orthorhombic CuAlSnO4 (Imma)
functional: PBEsol
mass density: 5.838 g/cm3
mean nearest-neighbour distance: 1.965 Å
a-axis lattice constant: 5.800 Å
b: 5.970 Å
unit-cell parameter c: 8.977 Å
average nearest-neighbor distance around Al (CN = 6): 1.952 Å

Li2TiGeO5 (P4/nmm)
functional: MACE-MPA-0 (machine-learned potential)
ΔEf: -2.48 eV atom⁻¹

Li3Ag (Fm-3m)
functional: PET-OMat-S (machine-learned potential)
volume per atom: 16.8 Å^3/atom

CsCl-type CsI (Pm-3m)
functional: PBEsol
remark: doubtful: it includes the strain energy of another functional's geometry
ΔEf: -1.69 eV atom⁻¹
experiment: formation enthalpy = -83.91 kcal/mol (298 K)

tetragonal CsRbSe (100) (P4/nmm), film thickness 5.7 Å
functional: PET-OMAD-S+D3(BJ) (machine-learned potential)
γ_surf: 0.32 J/m2

orthorhombic GeS (Pnma), two-dimensional crystal, N = 3 layers
functional: r2SCAN
remark: doubtful
reciprocal of the direction-averaged inverse hole effective mass: 0.436 mₑ

Zn2Al5 (C2/m), In substituting for Zn, under +1.5% of biaxial strain in the (001) plane ({311} on the underlying cubic axes), 1 in 10
functional: PBE
mean density of states in a window of roughly ±0.4 eV centred on EF: 0.372 states/eV per atom

wurtzite GaN (10-10) (P63mc), film thickness 11.0 Å
functional: vdW-DF2
electron affinity: 4.31 eV
experiment: electron affinity = 4.06 eV ((10-10) face, scanning tunnelling spectroscopy in vacuum)

orthorhombic TiPN3 (Amm2)
functional: PBEsol
calculated widest DOS gap near the Fermi level EF: 0.535 eV
calculated gap between the highest occupied and lowest unoccupied levels: 0.535 eV

MgPbSeTe (R3m), (11-20) surface, 8.5 Å film
functional: LDA
electron affinity: 3.80 eV

In5AlN6 (P3m1), C substituting for N (site 1 of 6), 1 in 18
functional: PBE0
remark: doubtful: the moment doesn't fit the electron count, so bands are partly filled on this k-mesh
calculated widest DOS gap near the Fermi level EF: 0.240 eV
calculated gap between the highest occupied and lowest unoccupied levels: 0.000 eV
net spin magnetic moment per cell: 0.778 μB
maximum atom-resolved spin moment: 0.312 μB

rhombohedral MgGeN2 (R3m), neutral vacant N site (Va_N) (next to 3 Ge and 1 Mg), 28-atom supercell, elemental reference states
functional: PBE
remark: doubtful: it includes the strain energy of another functional's geometry
energy of formation: 2.42 eV

orthorhombic WIr3O8 (Cmmm), substitutional As on the O site (As_O) (site 1 of 3), sublattice concentration 1/16
functional: r2SCAN+rVV10
remark: doubtful: it includes the strain energy of another functional's geometry
energy of substitution: 3.39 eV

CuAu-I-type Ga2SbAs, substitutional Al on the Ga site (Al_Ga), sublattice concentration 1/16
functional: PBE+D3
remark: doubtful: it includes the strain energy of another functional's geometry
energy of substitution: -0.11 eV

monoclinic TaNbAl6 (C2/m), substitutional Hg on the Al site (Hg_Al) (next to 8 Al, 2 Nb and 2 Ta), sublattice concentration 1/36
functional: r2SCAN
mean density of states in a window of roughly ±0.4 eV centred on EF: 0.165 states/eV per atom

FeAs2, film, in (100) orientation,, ~10 Å thick, outermost As replaced by Bi
functional: PBEsol
mean nearest-neighbour distance: 2.361 Å
height difference Δz between the highest and lowest atoms: 10.72 Å
distance from a substituted site to the nearest host atom in the film: 2.614 Å

rutile VO2 (P42/mnm)
functional: revPBE
net magnetic moment μ: 0.33 μ_B/atom

monoclinic Si2CGe (010) (Cm), film thickness 8.6 Å
functional: PBE
E_vac − E_VBM: 4.88 eV

YSc5N6 (C2/m), (100) surface, 4.8 Å film
functional: LDA
work function Φ: 3.52 eV

InGaNAs (P3m1), (11-20) surface, 5.6 Å film
functional: RPBE+D3
remark: doubtful: it includes the strain energy of another functional's geometry
γ_surf: 0.32 J/m2

tetragonal HfSnO4 (I41/amd)
functional: MACE-MPA-0 (machine-learned potential)
volume per atom: 13.4 Å^3/atom

α-PtO2 (P-3m1), two-dimensional crystal, N = 2 layers
functional: LDA
electron affinity: 5.77 eV

In2AlBAs4 (Pmm2)
functional: HSE06
calculated electronic band gap: 0.89 eV

cubic MgZnAl4O8 (F-43m)
functional: MACE-MPA-0 (machine-learned potential)
Voigt–Reuss–Hill shear modulus: 98.86 GPa
Hill-averaged Young's modulus: 253.1 GPa
maximum zone-centre vibrational frequency of the computational cell: 726.6 cm⁻¹
mixing enthalpy with respect to Fd-3m MgAl2O4 and Fd-3m ZnAl2O4: -3.490 meV per atom
ν_VRH: 0.280
polycrystalline longitudinal sound velocity: 9.033 km s⁻¹